| Formula | Space group | System | Functional | Remark | Result | expt. |
|---|---|---|---|---|---|---|
| MgBe2P2(11-20) | P-3m1, #164 | slab thickness = 10.9 Å | BLYP | - | electron affinity 3.41 eV | - |
| Mn7Fe | Fm-3m, #225 | neutral V_Mn (next to 2 Fe and 10 Mn), 32-atom host supercell | BEEF-vdW | - | density of states within about 0.4 eV of the Fermi level 1.570 states/eV per atom; spin polarisation near the Fermi level 1.32 %; largest spin moment on one atom 0.231 μB | - |
| TiCo | Pm-3m, #221 | - | r2SCAN | - | density of states within about 0.4 eV of the Fermi level 0.647 states/eV per atom; spin polarisation near the Fermi level 63.16 %; largest spin moment on one atom 1.285 μB | - |
| TaTi2Sn2Se10 | P3m1 | P substituting for Se (site 9 of 10), 1 in 30 | HSE06+D3(BJ) | - | substitution energy 1.80 eV | - |
| Nb2WTiO8(100) | Cmmm, #65 | slab thickness = 10.2 Å | r2SCAN | - | density of states within about 0.2 eV of the Fermi level 0.369 states/eV per atom | - |
| GdVO3(100) | Pnma, #62 | slab thickness = 5.6 Å | r2SCAN | not the ground state | largest spin moment on one atom 6.776 μB | - |
| V3Cr2Ru | P4/mmm, #123 | - | HISS | - | density of states within about 0.2 eV of the Fermi level 0.515 states/eV per atom | - |
| CoPt4Ni(110) | P4/mmm, #123 | slab thickness = 7.7 Å | PBEsol | - | density of states within about 0.2 eV of the Fermi level 1.382 states/eV per atom; spin polarisation near the Fermi level -38.25 %; largest spin moment on one atom 2.034 μB | - |
| Ni4InSn6 | I-42m | (001) surface, 4.7 Å film | PBEsol | - | work function 4.33 eV | - |
| LaPtAl | Pnma, #62 | - | PBEsol | - | lattice constant a 7.228 Å; lattice constant b 4.499 Å; lattice constant c 7.797 Å; density 9.456 g/cm³; mean distance to the nearest neighbour 2.705 Å; shortest distance between two atoms 2.601 Å | - |
| GaSe | P-6m2 | Li substituting for Se (site 1 of 2), 1 in 16 | r²SCAN+D3(BJ)-ATM | - | largest spin moment on one atom 0.094 μB | - |
| Ti3Fe4P4 | Immm, #71 | Mo_Ti (6-fold site), 1-in-9 replacement | GAM | - | density of states within about 0.4 eV of the Fermi level 0.749 states/eV per atom | - |
| InSe (indium monoselenide) | - | (001)-cut slab, ~9 Å thick, outermost In replaced by Pb | LDA+SOC | - | calculated band gap 0.00 eV | - |
| LaAlTa2O8 | P2 | - | r2SCAN | - | energy of formation -3.26 eV/atom | - |
| Zr2PbC | P63/mmc | - | r2SCAN | - | lattice constant a 3.408 Å; lattice constant c 14.85 Å; density 8.930 g/cm³; mean distance to the nearest neighbour 2.530 Å; shortest distance between two atoms 2.316 Å | a = 3.384 Å (powder), density = 9.2 g/cm³ (M2AX (211 MAX phase), theoretical density from lattice parameters) |
| ordered WSe0.5Te1.5 | P-3m1, #164 | P_Se, 1-in-8 replacement | PET-OMat-S (machine-learned potential) | doubtful: it includes the strain energy of another functional's geometry | substitution energy 0.86 eV | - |
| LaSc5Zn4 | - | (101)-cut slab, ca. 10 Å thick, in the ordered crystal's own setting | PBEsol | - | work function 3.58 eV | - |
| Pt4Sn(100) | I4/m, #87 | slab thickness = 9.4 Å | PBEsol | - | work function 5.12 eV | - |
| L10 CoPt | P4/mmm, #123 | Li_Pt, 1-in-16 replacement | r2SCAN | - | density of states within about 0.4 eV of the Fermi level 0.805 states/eV per atom; spin polarisation near the Fermi level -64.94 %; net spin moment of the cell 39.13 μB; largest spin moment on one atom 2.205 μB | - |
| CrTi2MoN4(11-20) | P3m1, #156 | slab thickness = 5.6 Å | HISS | - | calculated band gap 0.00 eV | - |
| Y3IrNi2Al3 | P-62m | (10-10) surface, 18.1 Å film | BLYP | - | work function 2.11 eV | - |
| β′-Mg9Si5 | - | Mn_Mg (4-fold site), 1-in-18 replacement | optPBE-vdW | - | density of states within about 0.4 eV of the Fermi level 0.189 states/eV per atom; spin polarisation near the Fermi level -20.79 %; net spin moment of the cell 4.721 μB; largest spin moment on one atom 3.622 μB | - |
| MgPtCuIn(110) | F-43m, #216 | slab thickness = 4.5 Å | r2SCAN | - | surface energy 1.00 J/m2 | - |
| La4Ag2O | I4/mmm | neutral La-on-Ag antisite, 35-atom cell, from the pure elements | PBEsol | - | defect formation energy 1.27 eV | - |